{"compound": "CoPd₇B₄", "space_group": "Amm2, No. 38", "method": "r²SCAN", "net spin moment [μ_B/atom]": 0.10}
{"compound": "AlVO₃", "space_group": "C2/m, No. 12", "system": "spins parallel", "method": "r²SCAN", "net spin moment [μ_B/atom]": 0.40}
{"compound": "double perovskite LiLa₂RuO₆", "system": "+2.4% biaxial strain in the (001) plane, other dimensions held", "method": "PBEsol", "net spin moment [μ_B/atom]": 0.30}
{"compound": "MnNiV₂O₇", "space_group": "C2, No. 5", "system": "-3% uniaxial strain along [001]", "method": "r²SCAN", "remark": "not the ground state", "net spin moment [μ_B/atom]": 0.64}
{"compound": "Sc3Cu4", "space_group": "I4/mmm", "method": "rev-vdW-DF2", "net spin moment [μ_B/atom]": 0.12}
{"compound": "VS (vanadium monosulfide)", "space_group": "P6₃mc, No. 186", "system": "spins parallel", "method": "PBEsol", "net spin moment [μ_B/atom]": 1.14}
{"compound": "CoPd₂", "space_group": "Cmcm, No. 63", "system": "spins up-down-up-down", "method": "r²SCAN", "net spin moment [μ_B/atom]": 0.00}
{"compound": "Co₃Cu₂Al", "space_group": "C2/m, No. 12", "method": "SOGGA11", "net spin moment [μ_B/atom]": 0.56}
{"compound": "Mo₂ZrVSe₈", "space_group": "Pmm2, No. 25", "method": "rVV10", "net spin moment [μ_B/atom]": 0.05}
{"compound": "NiB2O4", "space_group": "C2/c", "system": "spins parallel", "method": "HSE06", "net spin moment [μ_B/atom]": 0.29}
{"compound": "CaEu₂Al₆Ge₆", "space_group": "P3̄1m, No. 162", "method": "r²SCAN", "net spin moment [μ_B/atom]": 0.92}
{"compound": "ZrVSi₂O₇", "space_group": "C2, No. 5", "system": "spins alternating (010) planes", "method": "r²SCAN", "net spin moment [μ_B/atom]": 0.00}
{"compound": "L10 NiFe", "space_group": "P4/mmm", "method": "r²SCAN", "net spin moment [μ_B/atom]": 1.76, "measured": "Fe0.5Ni0.5 (alloy, Fm-3m): saturation moment per atom = 1.65 μB (magnetisation)"}
{"compound": "CaRuO₄", "space_group": "I4₁/amd, No. 141", "method": "vdW-DF2", "net spin moment [μ_B/atom]": 0.00}
{"compound": "MnIrO4", "space_group": "P21", "system": "on the lattice of MnCoO4", "method": "LDA", "net spin moment [μ_B/atom]": 0.37}
{"compound": "CrSnO₂", "space_group": "P6₃/mmc, No. 194", "system": "spins parallel", "method": "LDA", "net spin moment [μ_B/atom]": 0.75}